| Formula | Symmetry | Case | Theory | Remark | Result | experimental value |
|---|---|---|---|---|---|---|
| InNaO | P4/mmm | - | PBEsol | - | density of states within about 0.2 eV of the Fermi level 0.223 states/eV per atom; shear modulus (Hill average) 37.88 GPa; Young's modulus (Hill average) 91.60 GPa; elastic constant C11 73.70 GPa; elastic constant C12 26.05 GPa; elastic constant C13 22.52 GPa | - |
| lead gallium telluride Pb2Ga2Te5 | P-3m1 | -3% equibiaxial strain in (11-20) | rev-vdW-DF2 | - | lattice constant c 16.34 Å; density 7.445 g/cm³; mean distance to the nearest neighbour 2.934 Å; shortest distance from Te to its first shell of neighbours 2.817 Å; longest distance from Te to its first shell of neighbours 3.217 Å; strain normal to the (11-20) plane 4.817 % | - |
| Hf3Ge3N8 | C2 | - | GLLB-SC | - | calculated band gap 3.53 eV | - |
| tin dioxide | P3_221 | - | PET-MAD-S 1.6 (machine-learned potential) | - | volume 16.8 Å³/atom | SnO2 (P42/mnm): volume = 11.91 Å³/atom (diffraction) |
| SnSiO4 | P2_1 | - | PBE+D3(BJ) | - | calculated band gap 2.52 eV | - |
| zirconium platinum silicide ZrPtSi | P4_222 | - | SevenNet-0 (machine-learned potential) | - | energy of formation -0.67 eV/atom | - |
| TiTaGe2Si2 | C2 | - | r2SCAN | doubtful: it includes the strain energy of another functional's geometry | energy of formation -0.36 eV/atom | - |
| sodium tin nitride NaSnN | P6_3mc | uniaxial strain ∥ [0001]: -3% | GW (G0W0 from PBE) | - | calculated band gap 1.67 eV | - |
| GeSi3O8 | C2/m | - | SevenNet-l3i5+D3(BJ) (machine-learned potential) | - | volume 8.3 Å³/atom | - |
| fluorite-type ScH2 | Fm-3m | +2% biaxial strain in the (001) plane | PET-OMAD-S (machine-learned potential) | - | energy relative to the unstrained cell 3.506 meV/atom; mean in-plane stress, positive in tension 3.115 GPa | - |
| potassium manganese chloride K6MnCl8 | Fm-3m | - | PET-OMat-S (machine-learned potential) | - | energy of formation -1.95 eV/atom | - |
| InGa7Se4S4 | Cm | -2% uniaxial strain along [010] | PBE+D3(BJ) | doubtful | lattice constant a 32.48 Å | - |
| CSi3 | R3m | - | PBE | - | density of states within about 0.2 eV of the Fermi level 0.216 states/eV per atom; mean Fermi velocity 7.532 10⁵ m/s | - |
| InGaAl2N4 | P-42m | - | PBEsol | without LO-TO splitting | top optical phonon 667 cm-1 | - |
| In3B3N5As | P3m1 | - | rev-vdW-DF2 | - | density 6.214 g/cm³; mean distance to the nearest neighbour 1.829 Å; lattice constant a 2.935 Å; lattice constant c 18.70 Å; mean distance from the In site to its first shell of neighbours 2.092 Å | - |
| TiMn2 | P63/mmc | +2.4% biaxial strain in the (0001) plane | MACE-MPA-0 (machine-learned potential) | - | volume 13.0 Å³/atom | unstrained TiMn2 (P63/mmc): volume = 13.38 Å³/atom (diffraction) |
| AuCu I | - | - | PBE | - | density 14.42 g/cm³; mean distance to the nearest neighbour 2.717 Å; lattice constant a 2.900 Å; lattice constant c 3.566 Å; shortest distance from Au to another atom 2.717 Å | a = 2.8, c = 3.67 Å (X-ray diffraction); AuCu (tetra-auricupride, P4/mmm): density = 15.03 g/cm³ |
| cesium lithium scandium chloride Cs2LiScCl6 | R-3m | +1.2% equibiaxial strain in (10-10) | PBEsol | - | energy relative to the unstrained cell 0.956 meV/atom; mean in-plane stress, positive in tension 0.475 GPa | - |
| cubic cesium lead chloride | - | -0.8% equibiaxial strain in (111) | PBEsol | - | volume 35.2 Å³/atom | unstrained CsPbCl3 (Pm-3m): volume = 35.22 Å³/atom (diffraction) |
| ruthenium iron silicide RuFe3Si4 | R3 | - | PBE | - | elastic constant C44 121.0 GPa | - |
| dysprosium iron boride Dy2Fe3B6 | Cmmm | - | PBE | - | volume 10.7 Å³/atom | - |
| titanium molybdenum nitride TiMoN2 | Pmm2 | - | PBEsol | - | lowest optical phonon at the zone centre (negative if imaginary) 259.2 cm⁻¹ | - |
| CdI2-type platinum diselenide | - | -2% equibiaxial strain in (0001) | PBE+D3(BJ) | - | lattice constant a 3.696 Å; lattice constant c 4.961 Å; density 9.987 g/cm³; mean distance to the nearest neighbour 2.511 Å; shortest distance from Pt to its first shell of neighbours 2.511 Å; longest distance from Pt to its first shell of neighbours 2.511 Å | unstrained PtSe2 (P-3m1): density = 9.53 g/cm³; unstrained PtSe2 (trigonal, C6, P-3m1): a = 3.724, c = 5.062 Å |
| gallium indium nitride GaInN2 | P3m1 | - | PBE | - | volume 14.1 Å³/atom | - |